{"formula": "Ru4RhAl5", "sg": "P4/m", "xc": "r2SCAN", "ab-plane electron-phonon resistivity at room temperature [μΩ-cm]": 10.70, "300 K lattice-scattering resistivity along c [μΩ-cm]": 7.575, "total EPC strength λ": 0.316, "average distance an electron travels between collisions at room temperature [nm]": 9.739}
{"formula": "Cd2Sn2AsBiSb2", "sg": "C2", "xc": "r2SCAN+SOC", "remark": "doubtful: it includes the strain energy of another functional's geometry", "heat of formation [eV per atom]": -0.07}
{"formula": "MgGa₃", "sg": "Pm3̄m", "xc": "PBEsol", "DOS within ~0.2 eV of E_F [states/eV per atom]": 0.351, "Fermi-surface average of v_F [10⁵ m/s]": 12.54, "G_Hill [GPa]": 14.41, "polycrystalline Young's modulus (Hill) [GPa]": 39.96, "elastic modulus C11 [GPa]": 76.82, "elastic modulus C12 [GPa]": 50.06}
{"formula": "YAlO2S", "sg": "P4mm", "xc": "r2SCAN", "remark": "doubtful", "harmonic average of the effective mass of holes over crystal directions [m_e]": 0.819}
{"formula": "LuGaAl2O6", "sg": "R3m", "xc": "PBEsol", "bulk modulus B [GPa]": 199}
{"formula": "KRb₂InCl₆", "sg": "R3̄", "xc": "PBEsol", "G_Hill [GPa]": 3.74, "polycrystalline Young's modulus (Hill) [GPa]": 10.41, "elastic modulus C11 [GPa]": 28.16, "elastic modulus C12 [GPa]": 15.59, "elastic modulus C13 [GPa]": 10.24}
{"formula": "Ta₄Au", "sg": "Fmmm", "xc": "r2SCAN", "DOS within ~0.2 eV of E_F [states/eV per atom]": 0.892}
{"formula": "Ba₂Ag₅BiSe₅S", "sg": "Cm", "xc": "r2SCAN", "remark": "without LO-TO splitting", "ω_max(Γ) [cm^-1]": 230}
{"formula": "stannite Cu2HgSnSe4", "sg": "I-42m", "case": "+3% shear strain between [001] and [110]", "xc": "r2SCAN", "remark": "without LO-TO splitting", "ω_max(Γ) [cm^-1]": 229}
{"formula": "CaZnAl", "sg": "Imma", "xc": "HSE06", "DOS within ~0.2 eV of E_F [states/eV per atom]": 0.336}
{"formula": "ZnCdSi₂P₃As", "sg": "P1", "xc": "DD-RSH-CAM", "computed energy gap [eV]": 2.04}
{"formula": "KCdP", "sg": "P6̄m2", "xc": "WC", "computed energy gap [eV]": 0.18}
{"formula": "CoPd₇", "sg": "Fm3̄m", "xc": "PBEsol", "lowest zone-centre optic mode frequency (negative when imaginary) [cm^-1]": 78.81}
{"formula": "LiAg₃Ge₂O₆", "sg": "P2₁", "xc": "PBEsol+D3(BJ)", "remark": "doubtful: it includes the strain energy of another functional's geometry", "Ag₂GeO₃–Li₂GeO₃ mixing energy (P212121 endmembers as reference) [meV/atom]": 0.117}
{"formula": "NaCu₃TiS₄", "sg": "P4̄3m", "xc": "PBEsol", "average electron effective mass [m_e]": 1.57}
{"formula": "Ga₅AlP₂Sb₄", "sg": "P3m1", "xc": "PBEsol", "V/N [Å³/atom]": 25.7}
{"formula": "In₂Ga₂As₃Sb", "sg": "P3m1", "case": "+1% biaxial strain in the (0001) plane, other dimensions held", "xc": "PBEsol", "remark": "without LO-TO splitting", "ω_max(Γ) [cm^-1]": 241}
{"formula": "SrCuPtGa2", "sg": "I-4m2", "xc": "PBEsol", "remark": "without LO-TO splitting", "ω_max(Γ) [cm^-1]": 219}
{"formula": "MgSbSe₂I", "sg": "C2/m", "case": "-1.6% uniaxial strain along [100]", "xc": "HSE06", "computed direct gap E_g,dir [eV]": 1.885}
{"formula": "coesite (SiO₂)", "sg": "C2/c", "case": "-1% biaxial strain in the (010) plane", "experiment": "unstrained SiO2 (P42/mnm): highest zone-centre phonon = 966.2 cm⁻¹ (Raman)", "xc": "PBEsol", "remark": "without LO-TO splitting", "ω_max(Γ) [cm^-1]": 1203}
{"formula": "ordered Rb₀.₆Li₀.₄I", "sg": "Immm", "xc": "r2SCAN", "heat of formation [eV per atom]": -1.69}
{"formula": "Ti2VNi", "sg": "P4/mmm", "xc": "HSE06", "remark": "without LO-TO splitting", "ω_max(Γ) [cm^-1]": 308}
{"formula": "LaAl", "sg": "Pm3̄m", "case": "on the lattice of YAl", "xc": "PBEsol", "remark": "without LO-TO splitting", "ω_max(Γ) [cm^-1]": 253}
{"formula": "AlB₇N₈", "sg": "P3m1", "case": "+0.5% biaxial strain in the (0001) plane", "xc": "PBEsol", "strain energy [meV/atom]": 0.807, "average in-plane stress (σ_xx + σ_yy)/2 (tensile > 0) [GPa]": 4.444}
{"formula": "Pb4SnTe5", "sg": "I4/mmm", "experiment": "Pb0.8Sn0.2Te (alloy, Fm-3m): band gap = 0.21 eV (300 K, p-type, electrolyte contact, near-surface region, capacitance-voltage extrapolation)", "xc": "HSE06", "computed energy gap [eV]": 0.87}
{"formula": "SrCaZnTeO6", "sg": "Cm", "xc": "HSE06", "remark": "doubtful", "harmonic average of the effective mass of holes over crystal directions [m_e]": 1.242}
{"formula": "ordered Cd₀.₂₅Zn₀.₇₅O", "sg": "P3m1", "xc": "r2SCAN", "remark": "without LO-TO splitting", "ω_max(Γ) [cm^-1]": 583}
{"formula": "GeSi3", "sg": "I-42d", "case": "+3% uniaxial strain along [100], other dimensions held", "xc": "HSE06", "average distance from each atom to its closest neighbor [Å]": 2.391, "shortest Ge nearest-neighbour distance [Å]": 2.427, "distance from germanium to the furthest atom in its first coordination sphere [Å]": 2.427}
{"formula": "CdZn4Se2Te3", "sg": "R3m", "case": "-2% uniaxial strain along [1-100]", "xc": "r2SCAN", "remark": "without LO-TO splitting", "ω_max(Γ) [cm^-1]": 225}
{"formula": "CoPdSi₂", "sg": "Pmc2₁", "xc": "PBEsol+DMFT", "largest persistent d-electron local moment in the paramagnet [Bohr magnetons]": 0.089, "max. d-shell μ_inst [Bohr magnetons]": 1.315, "quasiparticle mass renormalization": 1.204}
{"formula": "Hf₂TaAlC₄", "sg": "Pmmm", "xc": "HSE06", "computed energy gap [eV]": 0.00}
{"formula": "KCdClBr₂", "sg": "P2₁/m", "case": "on the lattice of RbCdClBr2", "xc": "r2SCAN", "total (electronic + ionic) dielectric constant": 9.1}